Calculated properties

rVV10 run on Bi3SbSe2Te4 in R3m, uniaxially strained by +1.5% along [1-100], zero transverse strain finished: total energy per atom referenced to zero strain = 1.667 meV per atom, σ_uniaxial (tensile > 0) = 1.050 GPa
PET-OMAD-S (machine-learned potential) run on CsKLi2ZrS4 in P2 (remark: doubtful: the cell is unstable against strain in DFT) finished: GH = 8.75 GPa, E_Hill = 22.27 GPa, Hill-averaged Poisson ratio = 0.273, longitudinal wave velocity of the polycrystalline aggregate = 3.165 km s⁻¹, isotropic aggregate VS = 1.769 km s⁻¹, θD from the mean sound velocity = 196.0 K
GGA-PBEsol run on NaCl-type scandium monosulfide, uniaxial [001] strain of -1.5% finished: N(E) within ~0.2 eV of EF = 0.496 states/eV per atom, ⟨vF⟩ = 7.612 10⁵ m/s, total energy per atom referenced to zero strain = 3.560 meV per atom, σ_uniaxial (tensile > 0) = -4.531 GPa
GGA-PBEsol run on BaTeSe2 in P4mm, (001) plane strained biaxially by -2% finished: average volume per atom = 29.4 Å^3/atom
HSE run on In2B2NSb3 in P3m1 (remark: without LO-TO splitting) finished: maximum zone-center phonon frequency (no LO-TO splitting) = 617 cm-1
r²SCAN+SOC run on Cs2SnZn2Te4 in C2/m (remark: doubtful) finished: electron effective mass m* = 0.35 m₀
PET-OMAD-S (machine-learned potential) run on Pb3ZnSTe3 in R3m finished: average volume per atom = 35.4 Å^3/atom
DFT-LDA run on silicon phosphide in R-3m, pressurized to 1.5 GPa (remark: doubtful: the gap is so narrow that the bands may be crossed or inverted) finished: theoretical minimum direct band gap = 1.778 eV; vs observed: SiP (Cmc21) at ambient pressure: band gap = 1.71 eV
r²SCAN run on CrPb4 in Im-3m (remark: not the ground state) finished: total magnetic moment per atom = 0.69 μ_B/atom
HSE run on CGe2Si5 in I-42m finished: min. optical phonon freq. at Γ (imag. as negative) = 155.4 cm-1
r²SCAN run on Hf3ZrGeSi in C2 finished: mean Hf–neighbor distance (15 nearest neighbors) = 3.197 Å, mean Zr–neighbor distance (15 nearest neighbors) = 3.198 Å
r²SCAN run on CsRb2K2H5 in C2/m (remark: doubtful) finished: hole eff. mass (directional harmonic avg.) = 0.988 m₀
r²SCAN run on IrRh5Ni3 in P31m finished: spin polarization near EF = -8.28 %, maximum spin magnetic moment on a single atom = 0.825 μ_B
GGA-PBEsol run on YTeCl in P4/nmm (remark: without LO-TO splitting) finished: maximum zone-center phonon frequency (no LO-TO splitting) = 272 cm-1
GGA-PBEsol run on CaMgTl2Cl6 in R-3 finished: length of lattice vector a = 7.276 Å, lattice constant c = 17.21 Å, density = 4.330 g cm⁻³, mean distance to the closest neighbouring atom = 2.646 Å, mean Cl–neighbor distance (2 nearest neighbors) = 2.589 Å
HSE run on TiCu2 in Cmcm (remark: doubtful: it includes the strain energy of another functional's geometry) finished: ΔE (vs. P6/mmm phase) = -29.42 meV per atom
PET-OMat-S (machine-learned potential) run on aluminum vanadate in P2/c (remark: without LO-TO splitting) finished: maximum zone-center phonon frequency (no LO-TO splitting) = 812 cm-1
GGA-PBEsol run on HfScB4 in P6/mmm, 1/1 SL finished: ρ(300 K) = 6.9 μΩ·cm
HSE run on CdCo2O3 in P3m1 (remark: not the ground state) finished: total magnetic moment per atom = 1.00 μ_B/atom
rVV10 run on ZrPt3S3Se5 in Pm finished: min. optical phonon freq. at Γ (imag. as negative) = 24.38 cm-1
HSE03 run on Hg2Pb2AsP2Sb in C2, lattice parameters set to Cd2Pb2AsP2Sb values finished: theoretical energy band gap = 0.00 eV
vdW-DF2 run on SrCdOTe in P63mc (remark: without LO-TO splitting) finished: maximum zone-center phonon frequency (no LO-TO splitting) = 452 cm-1
DFT-LDA run on VGa in Cmcm finished: N(E) within ~0.2 eV of EF = 0.584 states/eV per atom, ⟨vF⟩ = 2.966 10⁵ m/s
r²SCAN run on RbK3Zn2As2H2 in Pm finished: smallest first-neighbour distance of arsenic = 2.411 Å, longest As–X distance (X = first-shell neighbor) = 2.412 Å
r²SCAN run on CrAu3 in Pm-3m finished: density = 15.61 g cm⁻³, mean distance to the closest neighbouring atom = 2.891 Å, length of lattice vector a = 4.089 Å, average Au-site bond length (12 nearest neighbors) = 2.891 Å
HISS run on HgCu4 in I4/m finished: average volume per atom = 13.7 Å^3/atom
rVV10 run on RuSF in P3m1 finished: average volume per atom = 15.8 Å^3/atom
PET-OMAD-S (machine-learned potential) run on CGeSi4 in P3m1 (remark: without LO-TO splitting) finished: maximum zone-center phonon frequency (no LO-TO splitting) = 734 cm-1
SCAN+rVV10 run on HgTe in P42/mnm finished: average volume per atom = 35.8 Å^3/atom; vs observed: HgTe (F-43m): volume = 34.01 Å³/atom (diffraction)
GGA-PBEsol run on Ba2La2NaAgS6 in Amm2 finished: mean electronic dielectric constant ε∞ = 6.029, direction-averaged n(0) = 2.455
HSEsol run on HfW2Si6 in C222 finished: theoretical energy band gap = 0.00 eV
DFT-LDA run on Sc4O2SbTe in P-6m2 (remark: doubtful: it includes the strain energy of another functional's geometry) finished: heat of formation = -2.05 eV per atom